{"formula": "Ti4N", "sg": "Cmce", "xc": "r²SCAN", "volume [Å^3/atom]": 14.7}
{"formula": "PtMo3S7Te", "sg": "Pm, no. 6", "xc": "GFN1-xTB (tight binding)", "remark": "doubtful: it relaxed to a cell whose proportions differ from the given one's by over 8%", "volume [Å^3/atom]": 18.8}
{"formula": "La2CrCu3P4", "sg": "P-4m2", "xc": "r²SCAN", "volume [Å^3/atom]": 17.3}
{"formula": "GeI4", "sg": "I-42m, no. 121", "xc": "rev-vdW-DF2", "volume [Å^3/atom]": 43.1, "experiment": "GeI4 (Pa-3): volume 42.02 Å³/atom (diffraction)"}
{"formula": "Sn2HgCdMg4Se8", "sg": "Pm, no. 6", "xc": "r²SCAN", "volume [Å^3/atom]": 28.1}
{"formula": "AgCu2", "sg": "I4/mmm, no. 139", "xc": "rMS-RPBEl", "volume [Å^3/atom]": 13.4}
{"formula": "Ni5PtCu10", "sg": "Cmmm", "xc": "MACE-MPA-0 (machine-learned potential)", "volume [Å^3/atom]": 11.9}
{"formula": "InAgTeS", "sg": "I212121, no. 24", "case": "under uniaxial strain of -2% in the [100] direction", "xc": "GGA-PBEsol", "volume [Å^3/atom]": 27.9}
{"formula": "Hf2Ti3W2N7", "sg": "R3m, no. 160", "xc": "r²SCAN", "volume [Å^3/atom]": 10.3}
{"formula": "CaYAu2Ga4", "sg": "Amm2", "xc": "GGA-PBEsol", "volume [Å^3/atom]": 18.8}
{"formula": "Au2Al2C3", "sg": "R3m", "xc": "GGA-PBEsol", "volume [Å^3/atom]": 13.2}
{"formula": "AlBN2", "sg": "P3m1, no. 156", "case": "(0001) biaxial strain, ε = -0.75%", "xc": "PET-OMat-S (machine-learned potential)", "volume [Å^3/atom]": 8.3}
{"formula": "Sn2Pd2YCa", "sg": "P-3m1, no. 164", "xc": "SOGGA", "volume [Å^3/atom]": 21.6}
{"formula": "NbS", "sg": "P-6m2", "case": "+1% biaxial strain in the (10-10) plane", "xc": "r²SCAN", "volume [Å^3/atom]": 15.8, "experiment": "unstrained NbS (P-6m2): volume 15.55 Å³/atom (diffraction)"}
{"formula": "C6H4F4Cl2N2", "sg": "P-1, no. 2", "xc": "r²SCAN+D3(BJ)", "volume [Å^3/atom]": 12.8}
{"formula": "ordered Ga0.625Al0.375As", "sg": "R3m, no. 160", "case": "under uniaxial strain of -1% in the [11-20] direction", "xc": "r²SCAN", "volume [Å^3/atom]": 22.7}
{"formula": "Ca2OSe", "sg": "P4/nmm, no. 129", "xc": "LDA", "volume [Å^3/atom]": 19.5}
{"formula": "Pb5Sn2Si", "sg": "Pmm2, no. 25", "xc": "GGA-PBEsol", "volume [Å^3/atom]": 36.5}
{"formula": "Bi2PS2", "sg": "C2/m, no. 12", "xc": "GGA-PBEsol", "volume [Å^3/atom]": 23.9}
{"formula": "Pd2CoFe", "sg": "P3m1, no. 156", "xc": "GGA-PBEsol", "volume [Å^3/atom]": 13.0}
{"formula": "Ca2Au5Al2", "sg": "P4/mmm", "case": "+1% biaxial strain in the (100) plane", "xc": "r²SCAN", "volume [Å^3/atom]": 20.5}
{"formula": "BaCa2Sn", "sg": "Cmcm", "xc": "GGA-PBEsol", "volume [Å^3/atom]": 38.2}
{"formula": "Cd2SnGeAs4", "sg": "Ama2", "xc": "r²SCAN", "volume [Å^3/atom]": 27.2}
{"formula": "wurtzite CdTe", "case": "(10-10) biaxial strain, ε = +0.8%", "xc": "r²SCAN", "volume [Å^3/atom]": 35.6, "experiment": "unstrained CdTe (F-43m): volume 34.01 Å³/atom (diffraction)"}
{"formula": "Pb4BaS5", "sg": "Immm, no. 71", "xc": "r²SCAN", "volume [Å^3/atom]": 27.9}
{"formula": "Bi3Cd4Cs", "sg": "P4/mmm, no. 123", "case": "under uniaxial strain of +2.4% in the [110] direction", "xc": "r²SCAN", "volume [Å^3/atom]": 34.5}
{"formula": "Ni3Pt2Fe2", "sg": "Cmmm, no. 65", "case": "under uniaxial strain of +1% in the [100] direction", "xc": "PET-OMat-S (machine-learned potential)", "volume [Å^3/atom]": 12.4}
{"formula": "GaRhV6", "sg": "Pm-3, no. 200", "case": "(110) biaxial strain, ε = -1.5%", "xc": "GGA-PBEsol", "volume [Å^3/atom]": 12.9}
{"formula": "ZnMg5SSe5", "sg": "R3, no. 146", "xc": "LDA", "volume [Å^3/atom]": 24.5}
{"formula": "CuScOSe", "sg": "R-3m, no. 166", "xc": "r²SCAN", "volume [Å^3/atom]": 14.9}
{"formula": "PdPtCoSi3", "sg": "P4mm, no. 99", "case": "under an applied pressure of 5 GPa", "xc": "GGA-PBEsol", "volume [Å^3/atom]": 12.5}
{"formula": "CuSn6Sb2", "sg": "P-62m", "xc": "SG4", "volume [Å^3/atom]": 25.0}